hexagonal Ti-Ni compound Ti₃Ni₁₃ [P6̄m2]
functional: r²SCAN
formation energy: -0.3 eV per atom

PtP3 [Im-3]
functional: r²SCAN
volume: 17 Å³ per atom

tetragonal Ti₂TaGe₂ (titanium tantalum germanide) [P4/mbm]
functional: r²SCAN
formation energy: -0.6 eV per atom

rhombohedral Ti₂CN [R3̄m]
functional: r²SCAN, from the Fermi surface
mean plasma frequency: 6.20 eV

double perovskite Sr2AlTaO6 [Fm-3m]
functional: r²SCAN
lattice thermal conductivity in r2SCAN at 300 K in the best direction: 9.20 W/(m K)

monoclinic ZrVO₄ (zirconium vanadium oxide) [P2/c], bands: r2scan, kelvin: 600
functional: r²SCAN+DMFT on the frontier bands at 600 K, paramagnetic
paramagnet's gap by DMFT on the frontier bands: 2.1 eV
paramagnet's lasting local moment along one axis by DMFT on the frontier bands: 1 μB

Ba3ThTe7 [Imm2], (001) surface
functional: r²SCAN+rVV10
remark: may be polar
surface energy: 0.5 J/m²

tetragonal Sc-Cu compound ScCu₂ [I4/mmm]
functional: anisotropic Eliashberg theory in r²SCAN
superconducting temperature by anisotropic Eliashberg theory in r2SCAN: 0.0 K

Cr2B3 [Cmcm], (151) surface
functional: r²SCAN
work function: 4.6 eV

alpha-Zr [P63/mmc], (20-21) surface
functional: r²SCAN
surface energy: 1.8 J/m²
experimental value: Zr (α (hcp), P63/mmc): mean surface energy 1.9 J/m²

ScNi2In [Fm-3m]
functional: r²SCAN
phonon-limited resistivity at 300 K: 14 μΩ cm

orthorhombic Mg₂BO₃F [Pnma]
functional: PBEsol
volume: 10 Å³ per atom
experimental value: volume 9.69 Å³/atom (diffraction)

orthorhombic Ba-Ag-Cd-In compound Ba₃AgCd₂In [Cmcm]
functional: r²SCAN, with independent particles
film's extinction coefficient k at 193 nm: 1.30
film's refractive index n at 193 nm: 0.68

tetragonal CdBeGe₂P₄ [I4̄]
functional: r²SCAN
volume: 20 Å³ per atom

monoclinic Pb₅Sb₈S₁₇ [C2/c]
functional: r²SCAN+rVV10
bulk modulus: 28 GPa

tetragonal TaV₂W₂Si₁₀ (tantalum vanadium tungsten silicide) [I4/mmm]
functional: r²SCAN, for the best-conducting or the mean polarisation
remark: above a zero of ε1 at 1.17 eV that is too damped to count
energy of the lowest plasmon for the best-conducting or the mean polarisation: 21.35 eV

δ-Al₃Ni₂
functional: r²SCAN
root-mean-square Fermi velocity: 7.95 10⁵ m/s
plasma frequency along a: 5.75 eV
plasma frequency along b: 5.75 eV
plasma frequency along c: 4.46 eV

(100) cubic Mn-Ru compound Mn₃Ru surface [Fm3̄m]
functional: r²SCAN
surface energy: 2.0 J/m²

tetragonal Cd₃BeTe₄ (cadmium beryllium telluride) [I4̄2m]
functional: r²SCAN0
theoretical band gap: 3.0 eV

stannite CdCu₂SiTe₄ [I4̄2m], temperature: 600, carriers: electrons, doping: 19
functional: r²SCAN's bands with HSE06's correction to the gap (with spin-orbit coupling)
theoretical band gap with spin-orbit coupling: 1.13 eV

cubic CaY₂O₄ (calcium yttrium oxide) [Fd3̄m]
functional: Boltzmann equation in r²SCAN
share of the lattice thermal conductivity that is tunnelling between modes at 300 K by the Boltzmann equation in r2SCAN: 2.74 %
ratio of the best direction's lattice thermal conductivity to the worst's at 300 K by the Boltzmann equation in r2SCAN: 1.00
lattice thermal conductivity in its worst direction at 300 K by the Boltzmann equation in r2SCAN: 16.61 W/(m K)
mean width of the phonons, as a share of their frequency, in r2SCAN at 300 K: 1.3 %
mean lattice thermal conductivity at 300 K by the Boltzmann equation in r2SCAN: 16.61 W/(m K)

trigonal Fe₂Si (iron silicide) [P3̄m1], j: 1.3, double counting: fixed, bands: r2scan, kelvin: 600
functional: r²SCAN+DMFT at 600 K with J = 1.3 eV and a fixed double counting
resistivity's change with a tenth of the assumed scattering rate: 4 %
paramagnet's power factor at 600 K by DMFT: 0.4 μW/(cm K²)
paramagnet's electronic thermal conductivity at 600 K by DMFT: 6.0 W/(m K)

orthorhombic Mg₂WO₅ (magnesium tungsten oxide) [Cmcm]
functional: r²SCAN
density: 5.42 g/cm³
energy above competing phases: 74 meV/atom
cohesive energy: 5.86 eV/atom
experimental value: Mg2WO5 (monoclinic): density 5.6 g/cm³

tetragonal Sc₅Sb₄S [I4/mmm]
functional: r²SCAN+rVV10
density: 5.21 g/cm³
energy above competing phases: 54 meV/atom
cohesive energy: 4.82 eV/atom
states at Fermi level: 0.26 per eV per atom